r²SCAN0 gives CsBF4 [Pnma] a volume of 17.6 Å³/atom. Measurements on it find a volume of 18.14 Å³/atom (diffraction).
DFT (PBE) predicts that orthorhombic RaBr2 (radium dibromide) [Pnma] has a volume of 37.9 Å³/atom.
DFT (PBE) gives LiSrNbS4 [I-4] a volume of 25.3 Å³/atom.
DFT (r2SCAN) gives hexagonal SnCoSc [P63mc] a volume of 18.3 Å³/atom.
DFT (r2SCAN) predicts that SiPN3 [Cm] has a volume of 11.0 Å³/atom.
DFT (PBE) predicts that rhombohedral LuTlTe2 [R-3m] has a volume of 34.3 Å³/atom.
r²SCAN+rVV10 gives tetragonal FeCa2O3Br [I4mm] a volume of 16.0 Å³/atom.
r²SCAN+U+rVV10 gives triclinic Mn4NBr5 [P1] a volume of 24.9 Å³/atom.
r²SCAN+rVV10 gives cubic Zn5Sm [F-43m] a volume of 17.1 Å³/atom. Experimentally, Zn5Sm (P6/mmm) has a volume of 17.68 Å³/atom (diffraction).
DFT (r2SCAN) predicts that monoclinic VMg2O3 [C2/m] has a volume of 9.5 Å³/atom.
r²SCAN+rVV10 predicts that triclinic UPaO4Cl2 [P-1] has a volume of 19.3 Å³/atom.
DFT (r2SCAN) gives orthorhombic TlNa2Cs4P3 [Fmm2] a volume of 37.1 Å³/atom.
r²SCAN+rVV10 predicts that triclinic TcAuF7 [P-1] has a volume of 14.3 Å³/atom.
DFT (r2SCAN) gives tetragonal Ta2BaKO6 [P4/mmm] a volume of 13.2 Å³/atom.
DFT (PBE) gives orthorhombic In2Co [Fddd] (without spin polarization) a volume of 18.6 Å³/atom. Experimentally, In2Co (Fddd) has a volume of 18.46 Å³/atom (diffraction).
DFT (r2SCAN) predicts that tetragonal ZrBa2LiN3 [P4/nmm] (without spin polarization) has a volume of 17.9 Å³/atom.